Task: estimate the r²SCAN+D3(BJ) result for gray selenium (at 6 GPa) (remark: doubtful: two programs disagree under rev-vdW-DF2).
Answer: mean distance to the nearest neighbour 2.414 Å, shortest distance from Se to its first shell of neighbours 2.414 Å and longest distance from Se to its first shell of neighbours 2.414 Å

Task: estimate the r2SCAN result for RbZnAuS2 (Cmme).
Answer: energy of formation -0.92 eV per atom

Task: estimate the r²SCAN+D3(BJ) result for InSbSe$_3$ (Cmc2$_1$, #36) (+1.5% uniaxial strain along [100]).
Answer: computed smallest direct gap 1.099 eV
Experiment gives unstrained InSbSe3 (Pnma) a band gap of 0.92 eV (optical measurement).

Task: estimate the MEAM (force field) result for Cr2Mn (Cmcm) (+1.6% biaxial strain in the (010) plane) (remark: without LO-TO splitting).
Answer: top optical phonon 250 cm⁻¹

Q: What does vdW-DF2 give for SrZnF$_4$ (I4$_1$/a, #88)?
A: The volume is 15.5 Å³ per atom.
Experiment gives it a volume of 14.42 Å³/atom (diffraction).

Task: estimate the WC result for CuAlI$_4$ (I-4, #82).
Answer: computed smallest direct gap 2.515 eV

Q: What does r2SCAN give for La$_2$In$_3$Ge (Pmm2, #25) (remark: doubtful)?
A: The density of states within about 0.2 eV of the Fermi level is 0.422 states/eV per atom.

Q: What does PBEsol give for 2H-silver?
A: The volume is 16.7 Å³ per atom.
In the lab, it shows a volume of 17.81 Å³/atom (diffraction).